First-principles data

GAM predicts that a neutral In vacancy (site 1 of 5) in In5GaP4Sb2 (Cm) (36-atom cell, from the pure elements) (remark: doubtful: it includes the strain energy of another functional's geometry) has a formation energy E_f of 0.92 eV. DFT (PBEsol) predicts that ordered Sn0.6Si0.4 (Imma, No. 74) has a formation energy from the elements of 0.14 eV/atom. DFT (PBEsol) predicts that the point defect V_Pt^{0} (next to 4 Ni and 8 Pt) in NiPt2Fe (P4mm, No. 99) (periodic cell with 32 atoms) has an average outward relaxation of the first-neighbor shell around the defect of -0.044 Å and a maximum host-atom displacement of 0.057 Å. LAK gives magnetite (triiron tetraoxide) a density of electronic states g(E) within roughly 0.4 eV on either side of the Fermi level of 0.483 states/eV per atom, a near-EF spin polarization of -100 % and a maximum local spin moment of 4.056 μ_B. Experiment gives it an ordered moment of 3.7 μB (powder, for Fe, 298 K, B (octahedral) site, room temperature uncertain). HISS gives In substituting for Ti in Ti2Pd3 (C2/m) (1 in 12) a density of electronic states g(E) within roughly 0.4 eV on either side of the Fermi level of 0.441 states/eV per atom. DFT (PBEsol) predicts that the (0001) surface of RhAl3 (P63/mmc) (11.6 Å film) has a density of electronic states g(E) within roughly 0.2 eV on either side of the Fermi level of 0.559 states/eV per atom. DFT (PBEsol) predicts that MgSc3In2 (P-3m1) has a density of electronic states g(E) within roughly 0.4 eV on either side of the Fermi level of 0.738 states/eV per atom, a G_Hill of 30.31 GPa, a polycrystalline Young's modulus (Hill) of 79.25 GPa, an elastic stiffness constant C11 of 141.3 GPa, an elastic stiffness constant C12 of 43.15 GPa and an elastic stiffness constant C13 of 21.87 GPa. DFT (PBEsol) predicts that the (010) surface of TiMoAl2 (Imm2) (8.4 Å film) has a WF of 4.41 eV. r2SCAN meta-GGA gives the BiGa3(10-10) surface (P6_3/mmc, No. 194) (thickness t = 5.7 Å) (remark: doubtful: it includes the strain energy of another functional's geometry) a specific surface energy of 0.27 J/m2. r2SCAN-L predicts that a neutral Pt vacancy (next to 8 Al and 2 Cu) in IrPt2CuAl8 (C222) (36-atom cell, from the pure elements) (remark: doubtful: it includes the strain energy of another functional's geometry) has a formation energy E_f of 2.55 eV. DFT-LDA gives TiNH (P4/nmm) a density of electronic states g(E) within roughly 0.4 eV on either side of the Fermi level of 0.256 states/eV per atom. DFT (PBEsol) gives Ag2AuS2 (I4/mmm, No. 139) a density of electronic states g(E) within roughly 0.2 eV on either side of the Fermi level of 0.197 states/eV per atom. r2SCAN meta-GGA predicts that NiIr3 (P4/mmm, No. 123) has an a of 2.704 Å and a lattice parameter c of 7.276 Å. HISS+SOC gives the MgRb2HF3(100) surface (Immm, No. 71) (thickness t = 10.1 Å) an electron affinity χ of 0.64 eV. r2SCAN meta-GGA gives the Sn2Ru3Sc(10-10) surface (P-3m1, No. 164) (thickness t = 11.7 Å) a specific surface energy of 2.10 J/m2. r2SCAN+D3(BJ)-ATM predicts that the Sn4In2PdSr2(101) surface (I4/mmm, No. 139) (thickness t = 5.7 Å) has a density of electronic states g(E) within roughly 0.2 eV on either side of the Fermi level of 0.340 states/eV per atom. r2SCAN+SOC predicts that the (001) surface of V11Ir (Immm) (6.2 Å film) (remark: doubtful: it includes the strain energy of another functional's geometry) has a specific surface energy of 3.03 J/m2. DFT (PBEsol) gives the VMoW2O8(010) surface (Cmm2, No. 35) (thickness t = 6.8 Å) a WF of 5.52 eV. r2SCAN meta-GGA predicts that the point defect V_Ba^{0} in CoBaSi (P4/nmm, No. 129) (periodic cell with 24 atoms) (remark: doubtful) has a total spin moment per cell of 2.849 μ_B. r2SCAN meta-GGA predicts that the point defect Ag_i^{0} in VAg3Se4 (P-43m, No. 215) (32-site supercell, all Δμ = 0 relative to the elemental phases) has a formation energy E_f of 0.68 eV. MS1 predicts that PdPtZrSc (F-43m, No. 216) (remark: doubtful: it includes the strain energy of another functional's geometry) has a formation energy from the elements of -1.01 eV/atom. HSE06 hybrid DFT gives the point defect Y_Mg in chalcopyrite magnesium silicon arsenide (1 out of 16) (remark: doubtful: the k-mesh, or the interpolation on it, may be too coarse) a calculated widest band gap in the vicinity of the Fermi level of 1.583 eV. In experiments on undoped MgSiAs2 (I-42d), the optical gap is 1.83 eV (at an unstated temperature). MS-B86bl predicts that the point defect Ge_Si^{0} in Al2GeSiO7 (Cc, No. 9) (44-site supercell, all Δμ = 0 relative to the elemental phases) (remark: doubtful: it includes the strain energy of another functional's geometry) has a formation energy E_f of 3.46 eV. r2SCAN meta-GGA predicts that CuGeAsS (R3m, No. 160) has an a of 3.843 Å and a lattice parameter c of 18.81 Å. DFT (PBEsol) predicts that tantalum monoarsenide (TaAs) (Cmcm, No. 63) has a formation energy from the elements of -0.53 eV/atom. DFT-LDA gives the ordered Ba0.5Sr0.5Te(110) surface (P4/mmm, No. 123) (thickness t = 13.6 Å) (remark: doubtful: it includes the strain energy of another functional's geometry) a specific surface energy of 0.36 J/m2. MACE-MPA-0 (machine-learned potential) gives the point defect Ag_Cu in Al7Cu2Hf3 (C2/m, No. 12) (1 out of 6) a substitution energy of 0.66 eV. r2SCAN meta-GGA predicts that the Al2IrTi(100) surface (I-4m2, No. 119) (thickness t = 11.7 Å) has an average nearest-neighbour interatomic distance of 2.618 Å, a film thickness measured between the outermost atomic centers of 9.953 Å and a shortest interatomic distance d_min of 2.550 Å. HSE06 hybrid DFT predicts that Cu5Au (P-62m, No. 189) has a calculated band gap Eg of 0.00 eV. r2SCAN meta-GGA predicts that the point defect Nb_Ru in Al3Ru2 (I4/mmm, No. 139) (1 out of 10) has a substitution energy of 1.80 eV. SOGGA predicts that Zn2AgLa (Pnma, No. 62) has a density of electronic states g(E) within roughly 0.4 eV on either side of the Fermi level of 0.704 states/eV per atom. DFT (PBEsol) predicts that the point defect Au_Ir in IrRuY4 (C2/c, No. 15) (1 out of 4) has a substitution energy of 0.20 eV.